First-principles data

Ti₃SeS₂ (Cm, no. 8), uniaxial strain ε = +1.6% along [100] | DFT (r2SCAN) | theoretical band gap: 0.00 eV
As, 2D sheet, in-plane εxx = εyy = -1% | PW91 | theoretical band gap: 0.00 eV
NaBCl₄ (Cmcm, no. 63) | PBE+D3(BJ) | electron effective mass: 0.48 electron masses
BiSbS₃ (Pnma, no. 62), in the BiSbSe₃ lattice | DFT (PBEsol) | theoretical band gap: 1.26 eV
CrHg₆ (Fm3̄m, no. 225) | BLYP | magnetic moment: 0.54 μB per atom
zinc-blende ZnTe, -1.2% (001) biaxial strain | BLYP+D3 | volume: 29.4 Å³ per atom; vs measured: unstrained ZnTe (F-43m): volume 28.22 Å³/atom (diffraction)
cubic CaTiO3 (Pm-3m) | hybrid DFT (HSE06) | theoretical smallest direct gap: 3.840 eV; vs measured: CaTiO3 (orthorhombic perovskite, Pnma): smallest direct gap 3.5 eV (Gamma-Gamma, approximate)
PbNbCSn (P3m1, no. 156) | rev-vdW-DF2 | volume: 21.9 Å³ per atom
MgCdSn₂S₄ (Amm2, no. 38) | DFT (PBE) (remark: doubtful) | electron effective mass: 1.12 electron masses
ZnAl₂ (P3̄m1, no. 164) | DFT (r2SCAN) (remark: doubtful: the k-mesh, or the interpolation on it, may be too coarse) | lowest optical phonon at the zone centre (negative if imaginary): 97.81 cm⁻¹
HfWSiPd (Pmmm) | PET-OMAD-S (machine-learned potential) | shear modulus (Hill average): 80.78 GPa | Young's modulus (Hill average): 212.8 GPa | Poisson's ratio (Hill average): 0.318 | longitudinal speed of sound in a polycrystal: 4.779 km/s | transverse speed of sound in a polycrystal: 2.471 km/s | elastic Debye temperature: 329.7 K
Ba₂TiPbO₆ (Amm2, no. 38) | DFT (r2SCAN) | volume: 14.6 Å³ per atom